Simulation summary

- beta-HfNBr (R-3m): r²SCAN+D4 V/N 18.6 Å^3/atom; vs experiment: HfNBr (Pmmn): volume 21.12 Å³/atom (diffraction)
- BiIn$_{11}$Ge$_{12}$O$_{42}$ (#164): DFT (r2SCAN) ΔH$_f$ -1.82 eV atom⁻¹
- SrPdCl$_4$ (#140), substitutional sodium impurity at the strontium site: r²SCAN, against HSE06's band edges donor ionization energy ΔE$_D$ from the conduction band edge 2.52 eV, dopant acceptor level above the valence band maximum 0.66 eV, depth of the deepest CTL from the closest band edge 0.66 eV
- Ba$_2$YAgSi$_2$ (#115), (001) facet: r²SCAN+rVV10 vacuum work function 1.81 eV
- MgAu$_8$ (#12): DFT (r2SCAN) ΔH$_f$ -0.16 eV atom⁻¹
- boron-doped silicon (3×10¹⁴ cm⁻³) at a strain of +0.6%: VASP (PBEsol) binding energy (BE) 32.9 meV, r$_{rms}$ 3.15 nm, carrier freeze-out temperature 56.8 K
- Mg$_2$Zn$_2$Se$_3$Te on −0.3%-strained In$_2$PAs (cation first, with As–Be pairs): DFT-PBEsol absolute value of the barrier strain 1.06 %
- copper–titanium alloy (Ti content: 0.225%, grain size: 30 nm, boundary type: Σ5(310)): PBE segregation energy in McLean's isotherm solute concentration within the grains 0.000 at%
- Ca$_3$Mg$_4$Ge$_4$ (#71), (011) facet: DFT (r2SCAN) vacuum work function 3.20 eV
- Pb2Ti7SnO20 (P2/c): hybrid DFT (HSE06) calculated band gap 2.71 eV
- Ag2Sb2O7 (R-3m): DFT (r2SCAN) ρ 7.01 g/cm^3, formation energy with respect to competing phases 22 meV per atom, cohesive energy 3.82 eV atom⁻¹, density of states at the Fermi level 0.12 per eV per atom
- KAlPH (#156), (11$\bar{2}$0) facet: r²SCAN+rVV10 surface energy per unit area 0.74 J m⁻²
- NbRuP (#62), (210) facet: RPBE (remark: on (210), nearest to Nb and Ru) RPBE energy barrier for dissociative chemisorption of N$_2$(g) 1.24 eV, RPBE energy barrier for N$_2$ dissociation from the molecularly adsorbed state 1.65 eV, DFT-RPBE transition state energy for dissociative chemisorption of N$_2$ 1.24 eV
- Ag$_8$Cr$_3$O$_{13}$ (#81): r²SCAN+U total magnetic moment per atom 0.00 μ_B/atom
- Rb$_6$Ba$_3$P$_4$S$_{16}$ (#81): r²SCAN+rVV10 ρ 3.14 g/cm^3, formation energy with respect to competing phases 51 meV per atom, cohesive energy 3.90 eV atom⁻¹
- 4H-SiC, doped with 10^19.7 cm⁻³ Al, grown at 2000 °C with anion share 0.8: VASP (PBEsol with hybrid band edges) common logarithm of the number of holes per cubic centimeter 17.24, acceptor ionization energy 0.354 eV, supersaturation in energy terms -0.279 eV